{"compound": "Cd5Be2O7", "space_group": "Cc, #9", "method": "r2SCAN", "computed band gap Eg [eV]": 1.15}
{"compound": "Y2Ir3Al9", "space_group": "Cmcm, #63", "method": "r2SCAN", "average energy of a set of vacancies [eV]": 2.43}
{"compound": "BeAlGe2AsTe", "space_group": "P3m1, #156", "method": "G0W0 from r2SCAN (with r2SCAN's spin-orbit coupling added)", "computed direct bandgap Eg,dir (G0W0 with SOC) [eV]": 1.55, "computed energy of the minimum direct gap above Eg in G₀W₀ with SO coupling [eV]": 0.05}
{"compound": "gallium(II) sulfide (GaS)", "space_group": "P-62c, #190", "method": "r2SCAN+rVV10", "V/N [Å³/atom]": 22.3, "lab value": "GaS (P63/mmc): volume 21.57 Å³/atom (diffraction)"}
{"compound": "Hf8Zr8C12F9", "space_group": "P-3m1, #164", "method": "PBEsol", "net magnetic moment μ [μB per atom]": 0.00}
{"compound": "PaPt2In", "space_group": "Amm2, #38", "method": "r2SCAN", "mass density [g/cm3]": 14.82, "decomposition energy (negative if stable) [meV atom⁻¹]": 73, "cohesive energy per atom [eV/atom]": 5.90, "electronic DOS g(EF) [per eV per atom]": 0.89}
{"compound": "RuOsSi4", "space_group": "Cmce, #64", "method": "r2SCAN", "mass density [g/cm3]": 7.97, "decomposition energy (negative if stable) [meV atom⁻¹]": -1, "cohesive energy per atom [eV/atom]": 6.02}
{"compound": "CsPrTe2", "space_group": "R-3m, #166", "method": "r2SCAN+rVV10", "remark": "4f levels left out", "computed band gap Eg [eV]": 1.53}